Computed values

KGaSiO$_4$ (P6$_3$) | r²SCAN | computed direct gap E$_g$,dir 4.762 eV
Co3Pt2Ni3 (P4mm) | DFT-LDA (remark: doubtful) | net spin moment 0.98 μB/atom
TaNbO$_5$ (Pm) | GGA-PBE (remark: doubtful) | average electron effective mass 0.55 m0
wurtzite indium(III) antimonide, (0001)-plane biaxial strain: +0.8% | GGA-PBE | volume per atom 37.0 Å³ per atom; vs experiment: unstrained InSb (F-43m): volume 33.85 Å³/atom (diffraction)
alpha-iron(II) sulfate (Cmcm) | PBE+U | maximum local spin moment 3.618 μB; vs experiment: ordered moment 4.1 μB (orthorhombic, for Fe, 4.2 K)
TaCl$_2$I$_2$ (Immm) | PBE0@PBE | computed energy band gap 2.62 eV
TaNb$_4$P$_5$ (P$\bar{6}$m2) | GGA-PBE | mass density 7.343 g/cm^3 | average nearest-neighbor distance ⟨d$_{NN}$⟩ 2.544 Å | length of lattice vector a 3.328 Å | lattice constant c 16.68 Å | avg. NN distance at the P site (6 neighbors) 2.544 Å
PbZn$_5$Se$_3$Te$_3$ (P3m1) | GGA-PBEsol | volume per atom 27.1 Å³ per atom
ScInN2 (P4/mmm), -0.75% uniaxial strain along [001] | GGA-PBEsol | volume per atom 11.8 Å³ per atom
Sr$_2$TiSnO$_6$ (P4/mmm), shear strain of +6.75% between the [110] and [001] directions | rigid-ion Morse (force field) | E$_{strained}$ − E$_{unstrained}$ 19.00 meV atom⁻¹ | shearing stress 7.110 GPa
Nb$_6$SiAs (Pm$\bar{3}$) | MACE-MPA-0 (machine-learned potential) | longitudinal wave speed c$_L$ in a polycrystal 6.181 km s⁻¹ | aggregate shear-wave velocity V$_S$ 3.346 km s⁻¹ | Debye temperature (elastic) 432.3 K
ScAlO$_3$ (scandium aluminate) (R32), lattice fixed to that of InAlO$_3$ | GGA-PBEsol (remark: doubtful) | average electron effective mass 1.07 m0
Sr$_2$PbSnO$_6$ (C2/m), (001)-plane biaxial strain: +1.5% | HSE06@PBE | computed direct gap E$_g$,dir 1.768 eV
WMoO$_6$ (Cmcm) | GGA-PBEsol (remark: doubtful) | shortest Mo nearest-neighbour distance 1.715 Å
Na$_4$Cl$_3$Br (I4/mmm), (100)-plane biaxial strain: +0.75% | GGA-PBE | static dielectric constant 7.3
Mg$_4$SeTe$_3$ (P$\bar{4}$m2) | MS2 (remark: doubtful: it includes the strain energy of another functional's geometry) | formation energy per atom -1.03 eV atom⁻¹
Ag$_3$Cu$_3$Sn$_2$ (Pm), (001)-plane biaxial strain: +3%, cell clamped out of plane | revPBE | DOS near E$_F$ (about ±0.2 eV) 0.309 states/eV per atom | ⟨σ$_∥$⟩ (tension positive) 4.599 GPa
MgSnO2 (P4mm) | PBE0@PBE | computed energy band gap 2.93 eV
Al$_2$AsSb (R3m) | PBE+D3(BJ) | volume per atom 26.0 Å³ per atom
WTiN$_2$ (P3m1) | GGA-PBE | volume per atom 10.0 Å³ per atom
NbW$_2$MoSe$_8$ (Pmm2), -3.6% strain along the [001] axis, no transverse cell relaxation | GFN1-xTB (tight binding) | E$_{strained}$ − E$_{unstrained}$ 11.81 meV atom⁻¹ | axial stress under uniaxial loading (tensile positive) -5.771 GPa
PtBrCl (Cc), (010)-plane biaxial strain: +1.5% | rev-vdW-DF2 | average electron effective mass 0.60 m0
ZrWSe4 (Pc) | GGA-PBE | DOS near E$_F$ (about ±0.4 eV) 0.520 states/eV per atom
ZrSiO$_4$ (zirconium orthosilicate) (I4$_1$/amd), (100)-plane biaxial strain: +0.5% | rigid-ion Morse (force field) | E$_{strained}$ − E$_{unstrained}$ 0.955 meV atom⁻¹ | ⟨σ$_∥$⟩ (tension positive) 2.769 GPa
Ga$_2$PAs (P$\bar{4}$m2), lattice fixed to that of In$_2$PAs | GFN1-xTB (tight binding) | min. optical phonon freq. at Γ (imag. as negative) 81.86 1/cm
CaCdCl$_4$, atomically thin sheet, uniaxial strain of -1.5% in the sheet plane, transverse to the shortest primitive vector | r²SCAN | conduction band minimum below the vacuum level 3.73 eV
Ti2MnOs (Fm-3m), at 1.5 GPa | GGA-PBE | volume per atom 14.0 Å³ per atom
Pt$_5$RuGe$_2$Si (Pm), (100)-plane biaxial strain: -2% | RPBE | computed energy band gap 0.00 eV
Ruddlesden–Popper Sr$_3$Co$_2$O$_5$Cl$_2$, (001)-plane biaxial strain: -2% | GGA-PBEsol | lattice strain Δd/d$_0$ of the (001) planes 3.439 %
Cd4ZnS2Te3 (R3m) | Stillinger-Weber (force field) | min. optical phonon freq. at Γ (imag. as negative) 34.13 1/cm
SnSi5C6 (Cm), -2% biaxial strain in the (001) plane | GGA-PBE | longest C–neighbour distance in the first coordination sphere 2.121 Å | lattice strain Δd/d$_0$ of the (001) planes 0.497 %
wurtzite InAs (P63mc) | DFT-LDA | volume per atom 27.6 Å³ per atom; vs experiment: InAs (F-43m): volume 27.79 Å³/atom (diffraction)